First-principles data

When alpha-quartz germanium dioxide(0001) surface (d$_{slab}$ = 5.8 Å) is calculated with GGA-PBE, the surface energy is 1.53 J/m2.

When RhCuF8 in Imm2 is calculated with LDA, the frequency of the lowest Γ-point optical mode (negative values denote imaginary frequencies) is 28.01 cm-1.

We ran rev-vdW-DF2 on In2Al3Sb5 in Imm2 and found that its calculated band gap is 0.34 eV.

When a neutral native In interstitial ($\mathrm{In_{i}}$) in Al$_{5}$In$_{3}$P$_{8}$ in Cm (32-atom simulation cell, with respect to the elemental phases) is calculated with PET-OMat-S (machine-learned potential), the defect formation enthalpy ΔH$_{f}$ is 3.94 eV.

When LiTaO3 (R3c) is measured, the volume is 10.57 Å³/atom (293 K, diffraction). When ferroelectric lithium tantalate is calculated with GGA-PBEsol, the atomic volume is 10.5 Å3/atom.

We ran r²SCAN+D3(BJ) on In2TeSe in R3m and found that its calculated width of the largest electronic gap close to E$_{F}$ is 0.572 eV and its calculated highest occupied to lowest unoccupied eigenvalue gap is 0.572 eV.

We ran HSE06 on Al$_{2}$As$_{6}$Ga$_{3}$In in P31m (remark: doubtful: it includes the strain energy of another functional's geometry) and found that its E$_{mix}$ (ref. InGaAs$_{2}$ and AlGaAs$_{2}$, both P3m1) is -4.528 meV per atom.

When neutral H at an interstitial site ($\mathrm{H_{i}}$) in cadmium diarsenide in I4$_{1}$22 (As-rich limit, 24-atom supercell) is calculated with r²SCAN, the defect formation enthalpy ΔH$_{f}$ is 1.19 eV.

When Si$_{4}$TaW(0 1 0) surface in Cmmm (d$_{slab}$ = 11.9 Å) is calculated with GGA-PBEsol, the density of states N(E) averaged over approximately E$_{F}$ ± 0.2 eV is 0.434 states/eV per atom.

We ran PET-MAD-S 1.6 (machine-learned potential) on Cd2Hg2MgZn3Se8 in Cm and found that its Voigt–Reuss–Hill shear modulus is 19.50 GPa, its Hill Young's modulus E$_{H}$ is 52.00 GPa, its largest normal-mode wavenumber at the simulation cell's Brillouin-zone center is 289.1 cm-1 and its E$_{mix}$ (ref. CdHgZn$_{2}$Se$_{4}$ and CdHgMg$_{2}$Se$_{4}$, both Pmm2) is 2.141 meV per atom.

We ran GGA-PBE on a neutral vacancy on the Ge sublattice ($\mathrm{V_{Ge}}$) (6-fold site) in Ge$_{3}$Pt$_{4}$Si$_{3}$ in P$\bar{6}$m2 (30-atom simulation cell) and found that its mean outward relaxation of the nearest neighbours around the defect is 0.024 angstrom and its maximum change in position of a host atom is 0.054 angstrom.

We ran LDA on a neutral vacancy on the Te sublattice ($\mathrm{V_{Te}}$) in BeCGeTe in I2$_{1}$2$_{1}$2$_{1}$ (biaxially strained by +3% in the (010) plane (ordered-cell indices), supercell of 32 atoms, chemical potentials of the pure elements) (remark: doubtful: it includes the strain energy of another functional's geometry) and found that its defect formation enthalpy ΔH$_{f}$ is 0.58 eV.